aluminium chloride, sheet, biaxially strained in plane by +2%
functional: DFT-PBEsol
remark: without LO-TO splitting
maximum zone-center phonon frequency (no LO-TO splitting): 477 cm⁻¹

WBC (P-6m2)
functional: PET-OMat-S (machine-learned potential)
remark: without LO-TO splitting
maximum zone-center phonon frequency (no LO-TO splitting): 1122 cm⁻¹

Fe$_{3}$NiB$_{4}$ (Imm2)
functional: MACE-MPA-0 (machine-learned potential)
remark: without LO-TO splitting
maximum zone-center phonon frequency (no LO-TO splitting): 708 cm⁻¹

wurtzite aluminum phosphide, +2% [1$\bar{1}$00] uniaxial strain
functional: DFT-r2SCAN
remark: without LO-TO splitting
maximum zone-center phonon frequency (no LO-TO splitting): 432 cm⁻¹

PtS2 (P-3m1), +1.6% uniaxial strain along [1-100]
functional: PBE+D3(BJ)
remark: without LO-TO splitting
maximum zone-center phonon frequency (no LO-TO splitting): 330 cm⁻¹
experimental value: PtS2 (P-3m1): highest zone-centre phonon = 343 cm⁻¹ (film, Raman)

NbSSe, sheet, biaxially strained in plane by +0.75%
functional: DFT-PBE
remark: without LO-TO splitting
maximum zone-center phonon frequency (no LO-TO splitting): 355 cm⁻¹

Cd2SeTe (R3m), +3% biaxial strain in the (0001) plane
functional: DFT-PBEsol
remark: without LO-TO splitting
maximum zone-center phonon frequency (no LO-TO splitting): 172 cm⁻¹

CsAu2Br3 (Cmcm)
functional: PET-OMat-S (machine-learned potential)
remark: without LO-TO splitting
maximum zone-center phonon frequency (no LO-TO splitting): 188 cm⁻¹